DFT results

formula, symmetry, theory, result, experimental value
witherite (barium carbonate), -, r2SCAN meta-GGA, lattice constant a 6.406 Å; lattice constant b 5.331 Å; lattice constant c 8.943 Å, "a = 5.31 Å (oP20, on the paper's own axes)"
monazite-type strontium selenate, -, rev-vdW-DF2, calculated least direct gap 3.59 eV, -
rhodochrosite (manganese(II) carbonate), #167, r²SCAN+D4, calculated band gap 3.43 eV, -
cubic Laves phase LaIr₂, -, r²SCAN+rVV10, lattice constant a 7.672 Å, a = 7.686 Å (C15 Cu2Mg type)
rocksalt calcium sulphide, #225, revPBE+D3, TO phonon at Γ 241 cm⁻¹, zone-centre TO phonon = 229 cm⁻¹
full-Heusler Ru₂TiGe, -, optB88-vdW, volume 14.0 Å³ per atom, -
barium hexaboride, #221, revPBE, bulk modulus 139 GPa, -
chalcopyrite lithium indium telluride, #122, PBE0, volume 33.1 Å³ per atom, -
β-brass (CuZn), Pm-3m, revPBE, bulk modulus 105 GPa, bulk modulus = 116.2 GPa (from measured elastic constants)
rhombohedral antimony triiodide, #148, HSEsol, energy of formation -0.36 eV per atom, formation enthalpy = -100 kJ/mol (BiI3 type)
ZrS3, P21/m, revPBE, energy of formation -1.17 eV per atom, "formation enthalpy = -619.8 kJ/mol (powder, assessed value from Chemical Thermodynamics of Zirconium)"
monoclinic lithium metazirconate, -, r²SCAN+D3, energy of formation -3.01 eV per atom, formation enthalpy = -1760.2 kJ/mol (298.15 K)